Computed values

1. Ga5P2As3 [Cm], (010) surface, 7.9 Å film: HSE06@PBE computed band-gap energy 1.69 eV; vs experimental value: bulk GaAs0.6P0.4 (alloy, F-43m): band gap 1.91 eV (300 K)
2. antifluorite lithium sulfide: HSE06+D3(BJ)-ATM computed band-gap energy 4.34 eV
3. Ta<sub>2</sub>MoSi<sub>6</sub> [No. 21]: r²SCAN+rVV10 computed band-gap energy 0.00 eV
4. niningerite (magnesium sulfide), (001) surface, 15.7 Å thin film: LDA (VWN) computed band-gap energy 2.58 eV
5. CsInO<sub>2</sub>(11-20) [No. 194], 8.5 Å thin film: LAK computed band-gap energy 2.08 eV
6. β-ruthenium tetraphosphide(001), 18.8 Å thin film: HSE06@PBE computed band-gap energy 1.15 eV; vs experimental value: bulk RuP4 (h, triclinic, P-1): band gap 0.64 eV (powder, 400 to 550 K, thermal gap, twice the resistivity activation energy, resistivity vs temperature)
7. Ga<sub>3</sub>PAs<sub>2</sub>(010) [No. 44], 5.9 Å thin film: HSE06@PBE computed band-gap energy 0.90 eV
8. cubic aluminum phosphide(110), 11.7 Å thin film: HSE06@PBE computed band-gap energy 2.01 eV; vs experimental value: bulk AlP (zincblende, F-43m): band gap 2.45 eV (298 K, indirect)